ordered NbS1.25Se0.75 (P3m1), +3% biaxial strain in (0001), no Poisson relaxation
functional: rev-vdW-DF2
calculated band gap: 0.0 eV

ordered LiTa0.5Nb0.5O3 (R3), under uniaxial strain of +2% in the [0001] direction
functional: LAK
calculated band gap: 4.1 eV

stannous telluride, 2D sheet
functional: HSE06@PBE
calculated band gap: 0.8 eV

CaPbZr2O6 (P4/mmm)
functional: GW (G0W0 from PBE)
calculated band gap: 3.4 eV

Cd3BN3 (P4/mmm)
functional: rev-vdW-DF2
calculated band gap: 0.0 eV

Mo2TaS3Se3 (P3m1)
functional: LDA
calculated band gap: 0.0 eV

ordered Ba0.5Sr0.5HfO3 (P4/mmm), shear strain of +4.5% between the [001] and [110] directions
functional: HSE06@PBE
calculated band gap: 5.2 eV

TaCrN2 (tantalum chromium nitride) (P4/mmm), +4.5% biaxial strain in (001), no Poisson relaxation
functional: PBEsol
calculated band gap: 0.0 eV

Zn3SeTe2 (I-4m2), +1.2% uniaxial strain along [001]
functional: mBJ
calculated band gap: 2.3 eV

cubic perovskite lead metastannate
functional: PBE0@PBE
calculated band gap: 3.7 eV
experiment: PbSnO3 (Fd-3m): band gap = 2.8 eV (powder, UV-vis diffuse reflectance)

B2NSb (P3m1)
functional: PBE+SOC
calculated band gap: 0.0 eV

TlO4Cl (F-43m), +3% biaxial strain in (001), no Poisson relaxation
functional: HSE06
calculated band gap: 6.2 eV

Mn-Co-Ag-Sn compound MnCoAgSn (F-43m), under uniaxial strain of +0.8% in the [111] direction
functional: PBEsol
calculated band gap: 0.0 eV

Li4TeO5 (P-1)
functional: PBE0@PBE
calculated band gap: 5.4 eV

MnNiCl4 (manganese nickel chloride) (Cmmm)
functional: PBE
remark: doubtful: the gap is so narrow that the bands may be crossed or inverted
calculated band gap: 0.1 eV

cubic lead(II) zirconate (Pm-3m)
functional: HSE03
calculated band gap: 3.3 eV

elpasolite dicesium sodium yttrium hexachloride
functional: GLLB-SC
calculated band gap: 8.8 eV

ordered Cs3OBr0.5I0.5 (P4/mmm)
functional: LDA
calculated band gap: 0.2 eV

ordered Ta0.5Nb0.5C (P-6m2), P-6m2 chemical order, 33% hetero-pairs
functional: PBEsol
calculated band gap: 0.0 eV

WSSe, 2D sheet
functional: HSE06@PBE
calculated band gap: 2.3 eV

MgZn2O3 (magnesium zinc oxide) (P3m1), +3% biaxial strain in (10-10), no Poisson relaxation
functional: LDA
calculated band gap: 1.3 eV
experiment: MgZn2O3 (alloy, P63mc): band gap = 3.99 eV (film, optical transmission)

caesium silver antimony iodide (P4/mmm), under uniaxial strain of -2.25% in the [110] direction
functional: r²SCAN
calculated band gap: 0.0 eV

ordered ZnS0.8Se0.2 (I-4m2), (001) biaxial strain, ε = +2.4%
functional: HSEsol
calculated band gap: 2.8 eV

ordered SnS1.5Se0.5 (P3m1), shear strain of +2.25% between the [11-20] and [1-100] directions
functional: HSE06@PBE
calculated band gap: 1.1 eV